{"formula": "alpha-Ga2O3", "sg": "#167", "xc": "r²SCAN", "remark": "without LO-TO splitting", "top zone-centre optical mode [cm⁻¹]": 700, "observed": "Ga2O3 (corundum, R-3c): highest zone-centre phonon 686.7 cm⁻¹ (film, Raman scattering)"}
{"formula": "ZrSiO4", "sg": "#65", "xc": "CHGNet 0.3.0 (machine-learned potential)", "remark": "without LO-TO splitting", "top zone-centre optical mode [cm⁻¹]": 864, "observed": "ZrSiO4 (zircon, tetragonal, I41/amd): highest zone-centre phonon 1008 cm⁻¹ (Raman spectroscopy)"}
{"formula": "Sr2HfPbO6", "sg": "#225", "xc": "r²SCAN", "remark": "without LO-TO splitting", "top zone-centre optical mode [cm⁻¹]": 818}
{"formula": "Mg2TiSiO6", "sg": "#146", "case": "under uniaxial strain of +1% in the [0001] direction", "xc": "PBE", "remark": "without LO-TO splitting", "top zone-centre optical mode [cm⁻¹]": 703}
{"formula": "CuPt-ordered In2PAs", "sg": "#160", "case": "under uniaxial strain of +1% in the [0001] direction", "xc": "PET-OMAD-S (machine-learned potential)", "remark": "without LO-TO splitting", "top zone-centre optical mode [cm⁻¹]": 300}
{"formula": "W3Ru8Al", "sg": "#160", "xc": "SevenNet-0 (machine-learned potential)", "remark": "without LO-TO splitting", "top zone-centre optical mode [cm⁻¹]": 401}
{"formula": "Be3Al", "sg": "P-6m2", "xc": "PBEsol", "remark": "without LO-TO splitting", "top zone-centre optical mode [cm⁻¹]": 562}
{"formula": "rock-salt VO", "case": "using the VN cell parameters", "xc": "PBEsol", "remark": "doubtful; without LO-TO splitting", "top zone-centre optical mode [cm⁻¹]": 301}
{"formula": "B2AsSb", "sg": "#156", "case": "(0001)-plane biaxial strain: -1.6%", "xc": "PW91", "remark": "without LO-TO splitting", "top zone-centre optical mode [cm⁻¹]": 658}
{"formula": "Ge3Si", "sg": "R3m", "case": "-3% biaxial strain in the (10-10) plane, other dimensions held", "xc": "PBE", "remark": "without LO-TO splitting", "top zone-centre optical mode [cm⁻¹]": 413}
{"formula": "zinc-blende SnC", "sg": "F-43m", "xc": "PBEsol", "remark": "without LO-TO splitting", "top zone-centre optical mode [cm⁻¹]": 557}
{"formula": "cuprite Cu2O", "case": "(110)-plane biaxial strain: -1.2%", "xc": "MACE-MPA-0 (machine-learned potential)", "remark": "without LO-TO splitting", "top zone-centre optical mode [cm⁻¹]": 602, "observed": "unstrained Cu2O (cuprite, Pn-3m): highest zone-centre phonon 605 cm⁻¹ (single crystal, infrared reflectance with Kramers-Kronig transformation)"}
{"formula": "MoTe2", "case": "isolated sheet, isotropic in-plane strain of -0.5%", "xc": "PBE", "remark": "without LO-TO splitting", "top zone-centre optical mode [cm⁻¹]": 282}
{"formula": "KLiTe2", "sg": "P63/mmc", "xc": "AM05", "remark": "without LO-TO splitting", "top zone-centre optical mode [cm⁻¹]": 196}
{"formula": "Ga4Te2SeS", "sg": "#156", "case": "(0001)-plane biaxial strain: -2.4%", "xc": "PET-MAD-S 1.6+D3(BJ) (machine-learned potential)", "remark": "without LO-TO splitting", "top zone-centre optical mode [cm⁻¹]": 321}
{"formula": "Mg2Cu3O5", "sg": "#160", "xc": "SevenNet-0 (machine-learned potential)", "remark": "without LO-TO splitting", "top zone-centre optical mode [cm⁻¹]": 505}
{"formula": "B1 MgS", "xc": "PET-OMAD-S (machine-learned potential)", "remark": "without LO-TO splitting", "top zone-centre optical mode [cm⁻¹]": 250, "observed": "highest zone-centre phonon 240 cm⁻¹ (infrared spectroscopy)"}
{"formula": "Pb2YBiO6", "sg": "#123", "xc": "SevenNet-0 (machine-learned potential)", "remark": "without LO-TO splitting", "top zone-centre optical mode [cm⁻¹]": 672}
{"formula": "hcp Pt", "sg": "P63/mmc", "xc": "PBEsol", "remark": "without LO-TO splitting", "top zone-centre optical mode [cm⁻¹]": 181}
{"formula": "α-GeTe", "xc": "LDA", "remark": "without LO-TO splitting", "top zone-centre optical mode [cm⁻¹]": 139, "observed": "highest zone-centre phonon 122 cm⁻¹ (rhombohedral, A1 mode, Raman)"}
{"formula": "SiGe7", "sg": "#25", "case": "sheared by +0.75% between the [100] and [010] axes", "xc": "PBE", "remark": "without LO-TO splitting", "top zone-centre optical mode [cm⁻¹]": 372}
{"formula": "GaSc2In2N5", "sg": "#160", "xc": "PET-OMAD-S+D3(BJ) (machine-learned potential)", "remark": "without LO-TO splitting", "top zone-centre optical mode [cm⁻¹]": 638}
{"formula": "Ta3Mo2C5", "sg": "#71", "xc": "PBE", "remark": "without LO-TO splitting", "top zone-centre optical mode [cm⁻¹]": 672}
{"formula": "Sn3SiSe8", "sg": "#164", "xc": "MACE-MPA-0+D3(BJ) (machine-learned potential)", "remark": "without LO-TO splitting", "top zone-centre optical mode [cm⁻¹]": 340}